Computed values

According to PBEsol, Sn3Sb2 [P-3m1, #164] has a resistivity times mean free path, ρλ (along c) of 15.24 10⁻¹⁶ Ω m².
According to TASK, alpha-Li2O has a calculated smallest direct gap of 8.341 eV.
At the r2SCAN level, ZrTiC [C2/m, #12] shows a formation energy of -0.75 eV/atom.
According to PBEsol, CaAuCu4 [F-43m, #216] has a density of states within about 0.2 eV of the Fermi level of 0.497 states/eV per atom, a shear modulus (Hill average) of 37.23 GPa, a Young's modulus (Hill average) of 100.8 GPa, an elastic constant C11 of 159.7 GPa, an elastic constant C12 of 92.13 GPa and an elastic constant C44 of 39.71 GPa.
At the HSE06 level, InGa3As2SbP [Pm, #6] shows a calculated smallest direct gap of 0.208 eV.
According to PBEsol, KGaSnS4 [I-4] (-0.75% biaxial strain in the (001) plane) (remark: without LO-TO splitting) has a highest zone-center phonon of 362 cm-1.
Experiment gives CaZnSn (P63mc) a volume of 23.86 Å³/atom (diffraction). According to PBEsol, CaZnSn [C2/m, #12] has a volume of 23.2 Å³/atom.
According to DD-r²SCANH, Rb2AgRhF6 [Fm-3m] (on the lattice of Cs2AgRhF6) has a calculated smallest direct gap of 6.116 eV.